{"compound": "CaInNH2", "space_group": "P-6m2", "method": "rev-vdW-DF2", "mean atomic volume [Å³/atom]": 20}
{"compound": "WNb2C3", "space_group": "P-3m1, no. 164", "system": "under 2.5 GPa pressure", "method": "CHGNet 0.3.0 (machine-learned potential)", "mean atomic volume [Å³/atom]": 11}
{"compound": "ordered Zr0.25Ti0.75O2", "space_group": "P2, no. 3", "method": "GFN1-xTB (tight binding)", "mean atomic volume [Å³/atom]": 10}
{"compound": "zinc-blende boron phosphide", "system": "+2.4% equibiaxial strain in (001)", "expt.": "unstrained BP (F-43m): volume 11.68 Å³/atom (diffraction)", "method": "WC", "mean atomic volume [Å³/atom]": 12}
{"compound": "ordered Ge1.5Si1.5N4", "space_group": "C2, no. 5", "system": "+2% equibiaxial strain in (010)", "method": "PBE", "mean atomic volume [Å³/atom]": 11}
{"compound": "PbCdSe2", "space_group": "R-3m", "system": "at 1 GPa", "method": "MACE-MPA-0 (machine-learned potential)", "mean atomic volume [Å³/atom]": 26}
{"compound": "ordered Sn0.5Ge0.5", "space_group": "C2/m, no. 12", "method": "GFN1-xTB (tight binding)", "mean atomic volume [Å³/atom]": 20}
{"compound": "brookite (titanium dioxide)", "expt.": "volume 10.72 Å³/atom (diffraction)", "method": "GFN1-xTB (tight binding)", "mean atomic volume [Å³/atom]": 10}
{"compound": "ordered Ba0.5Ca0.5NbO3", "space_group": "P4/mmm, no. 123", "method": "PBE", "mean atomic volume [Å³/atom]": 14}
{"compound": "YScSi2O7", "space_group": "C2", "system": "-0.8% biaxial strain in the (100) plane", "method": "PET-OMAD-S (machine-learned potential)", "mean atomic volume [Å³/atom]": 12}
{"compound": "Mg4NSbCl2", "space_group": "I-4m2, no. 119", "method": "PBEsol", "mean atomic volume [Å³/atom]": 19}
{"compound": "WTi2ReS8", "space_group": "Pmm2", "method": "rev-vdW-DF2", "mean atomic volume [Å³/atom]": 18}